DFT results

crystal & space group & functional & remark & result & measured \\
\hline
TaCuBa3N4 & P4/nmm & r2SCAN meta-GGA & - & formation energy -0.86 eV/atom & - \\
RuFeO4 & P21/c & HSE06 hybrid DFT & - & computed least direct gap 1.78 eV; density 5.86 g/cm³ & - \\
AuMnF5 & C2/c & r²SCAN+U & - & volume 15.2 Å³/atom & - \\
GaO3C3N3 & Cm & r²SCAN+rVV10 & - & net magnetic moment 0.00 μB/atom & - \\
SbF3 & P63 & HSE06 hybrid DFT & - & computed band gap 5.78 eV & SbF3 (Ama2): optical gap = 4.3 eV (UV-vis-NIR absorption edge) \\
SnKAs & P63mc & DFT (PBE) & - & formation energy -0.41 eV/atom & - \\
AgRb2P3S9 & P1 & HSEsol & - & net magnetic moment 0.00 μB/atom & - \\
NaBa2VO6 & I4/mcm & an optimally tuned hybrid (PBE-based, with a spin-orbit correction) & - & computed excess of the least direct gap over the band gap, by the optimally tuned hybrid 0.04 eV & - \\
EuCu2Si2 & I4/mmm & r2SCAN meta-GGA & - & formation energy -0.50 eV/atom & - \\
AlZnF5 & Immm & r²SCAN0 & - & computed least direct gap 9.47 eV; density 3.94 g/cm³; energy above competing phases 40 meV/atom & - \\
LiMnAuAl & F-43m & r2SCAN meta-GGA & - & net magnetic moment 1.04 μB/atom & - \\
Ag3Pd2Ba & P6/mmm & r2SCAN meta-GGA & - & volume 21.0 Å³/atom & - \\
Mo2Cs3Cl9 & R3m & r²SCAN+U+rVV10 & - & net magnetic moment 0.00 μB/atom & - \\
HfOSe & P4/nmm & r2SCAN meta-GGA & - & density 8.64 g/cm³; energy above competing phases 59 meV/atom; cohesive energy 6.53 eV/atom & - \\
FeRb2O3 & C2/c & r²SCAN+U & - & density 4.49 g/cm³ & - \\
Mn7As8 & P-3m1 & r2SCAN meta-GGA & - & density 6.11 g/cm³; energy above competing phases 31 meV/atom; cohesive energy 3.42 eV/atom; states at Fermi level 0.40 per eV per atom & - \\
FeCo2B & Pnma & DFT (PBE) & - & density 8.02 g/cm³; cohesive energy 5.52 eV/atom; states at Fermi level 1.02 per eV per atom & - \\
VCr2Ge2 & Pbcm & r2SCAN meta-GGA & - & formation energy -0.01 eV/atom & - \\
Cs2PtSb2 & Cmmm & r2SCAN meta-GGA & - & formation energy -0.59 eV/atom & - \\
InRh2Pa2 & P4/mbm & r2SCAN meta-GGA & - & computed band gap 0.00 eV & - \\
Co2LiO4 & P2/m & r2SCAN meta-GGA & the magnetic order is undecided & magnetisation 0.00 T; size of the spin polarisation at Fermi level 0.0 % & - \\
CuCsH2 & Fd-3m & r2SCAN meta-GGA & - & net magnetic moment 0.00 μB/atom & - \\
WHI2 & Imm2 & r²SCAN+U+rVV10 & - & density 5.93 g/cm³; energy above competing phases 182 meV/atom & - \\
FeCrBr4 & P21/c & r²SCAN+U+rVV10 & - & volume 25.9 Å³/atom & - \\